Simulation summary

Task: estimate the DFT-PBE result for a (111) slab of NbZn3 (thickness ~9 Å, Ag replacing the outermost Zn atoms).
Answer: work function 4.48 eV

Task: estimate the MACE-MPA-0 (machine-learned potential) result for Pb2SSe (P4/mmm).
Answer: formation energy per atom -0.55 eV per atom

Q: What does DFT (LDA) give for rhombohedral ZnIn2S4?
A: The volume is 22.1 Å³/atom.
As measured, it has a volume of 22.65 Å³/atom (diffraction).

Q: What does DFT-PBE give for ScHfCo2 (Fm-3m)?
A: The net magnetic moment μ is 0.28 μB per atom.

Q: What does DFT-PBE give for the (001) facet of Ga2Ge2O7 (C2/c) (13.9 Å thick film)?
A: The surface energy γ is 0.83 J/m2.

Q: What does PBE+D3(BJ) give for BiSb3Te6 (Pm)?
A: The length of lattice vector a is 7.455 Å, the b is 4.299 Å, the unit cell dimension c is 10.30 Å, the density ρ is 6.945 g cm⁻³, the average distance from each atom to its closest neighbor is 3.030 Å and the lattice parameter β (conventional cell) is 104.0 °.

Q: What does PBE+D3(BJ) give for the (010) facet of B2NAs (C2/m) (6.6 Å thick film)?
A: The E_vac − E_CBM is 4.52 eV.

Q: What does DFT-PBE give for AlIn3N4 (P3m1) (remark: doubtful: the cell and its end members may not have kept one structure)?
A: The formation energy referenced to the P63mc phases of AlN and InN is 88.44 meV per atom.

Task: estimate the DFT (LDA) result for the (10-10) facet of anti-CdI2-type Ti2O (10.3 Å thick film) (remark: doubtful: it includes the strain energy of another functional's geometry).
Answer: surface energy γ 2.98 J/m2

Task: estimate the rev-vdW-DF2 result for Se2S7 (P1) (remark: doubtful: it includes the strain energy of another functional's geometry).
Answer: mixing enthalpy (reference states: Se and S, both in space group P3221) 18.84 meV per atom

Q: What does DFT-PBE give for sulfur-site arsenic (As_S) in Li5CuO2S (P4/mmm) (substitution level 1/4)?
A: The length of lattice vector a is 3.843 Å, the unit cell dimension c is 7.842 Å, the mean dopant-site bond length (CN = 12) is 2.672 Å and the volumetric strain based on volume per atom is 1.585 %.

Q: What does HSE06@PBE give for a neutral aluminum monovacancy (V_Al) in AlN (biaxial ε∥ = -1.5% on (0001), 36 atoms/cell) (remark: doubtful)?
A: The net spin magnetic moment per cell is 3 Bohr magnetons.

Q: What does DFT-r2SCAN give for the (11-20) facet of MgSiN2 (P3m1) (4.7 Å thick film)?
A: The E_vac − E_CBM is 3.46 eV.

Q: What does DFT-PBE give for the (100) facet of ordered Ta0.5Nb0.5As0.5P0.5 (Imm2) (5.1 Å thick film)?
A: The average distance from each atom to its closest neighbor is 2.494 Å, the film thickness t from the outermost nuclear positions is 3.706 Å and the shortest interatomic contact is 2.360 Å.

Task: estimate the revPBE+D3(BJ) result for the (110) surface of zinc-blende ZnSe (F-43m) (6.0 Å film).
Answer: E_vac − E_CBM 3.49 eV
Measurements on the (110) surface of ZnSe (F-43m) find an electron affinity of 4.12 eV ((110) face, photoemission ionisation energy minus band gap).

Task: estimate the DFT-PBE result for ZnAlGaSe4 (I-4).
Answer: volume 25.0 Å³/atom